DFT results

Crystal; Symmetry; System; Theory; Remark; Result; measured
Ba2CoTl2O6; Cm; -; PBE+U; -; energy of formation -1.85 eV per atom; -
tetragonal Ca₂Mn₂N; P4/mmm, tetragonal; -; DFT (PBE); -; density of states within about 0.4 eV of the Fermi level 0.799 states/eV per atom; -
tetragonal CuZnS₂; P-4m2, tetragonal; -; DFT-LDA; -; energy of formation -0.59 eV per atom; -
FeNi5O6; C2/m; -1% biaxial strain in the (001) plane; DFT (PBE); not the ground state; computed band gap 0.00 eV; -
ZrSnSe4; C2/m; +1% uniaxial strain along [001]; DFT-LDA; -; "energy relative to the unstrained cell 0.578 meV/atom; uniaxial stress, positive in tension 0.658 GPa"; -
trigonal Ge₂SiC; P3m1, trigonal; (0001)-plane biaxial strain: -1.5%; DFT (PBE); -; volume 16.5 Å³ per atom; -
orthorhombic In₃GaSe₄; Cmmm, orthorhombic; in the In₃GaTe₄ lattice; DFT (PBE); -; density of states within about 0.2 eV of the Fermi level 0.371 states/eV per atom; -
trigonal Al₃P₂As; P-3m1, trigonal; (0001)-plane biaxial strain: +1%; DFT (r2SCAN); -; "density of states within about 0.2 eV of the Fermi level 0.275 states/eV per atom; energy relative to the unstrained cell 2.112 meV/atom; mean in-plane stress, positive in tension 1.977 GPa"; -
tetragonal TaNb₂Ru₉; P4/mmm, tetragonal; uniaxial strain ε = -0.8% along [110]; DFT-LDA; -; computed band gap 0.00 eV; -
tetragonal La₂ScAlO₆; I4/m, tetragonal; -; PW91; -; computed band gap 3.57 eV; -
monoclinic Ge₆SSe₂Te₃; C2, monoclinic; -; optB88-vdW; doubtful: the gap is so narrow that the bands may be inverted; hole mass (harmonic mean over directions) 0.093 m_e; -
hexagonal niobium phosphide; P6₃mc, hexagonal; -; WC; -; mean Fermi velocity 2.562 10⁵ m/s; -
Pb4SnSe5; I4/mmm; +2% biaxial strain in the (001) plane; DFT (PBE); doubtful: the gap is so narrow that the bands may be inverted; mean electron mass 0.12 electron masses; -
monoclinic LaYTa₂O₈; C2, monoclinic; -; DFT (PBE); -; energy of formation -3.26 eV per atom; -
shandite Ni₃Pb₂S₂; -; +2% biaxial strain parallel to (0001), zero out-of-plane strain; AM05+U; -; "energy relative to the unstrained cell 5.247 meV/atom; mean in-plane stress, positive in tension 2.889 GPa"; -
NiAs-type CrSb; P63/mmc; no spin; DFT (PBEsol); -; computed band gap 0.00 eV; CrSb (P63/mmc): band gap 0 eV (metallic, no gap)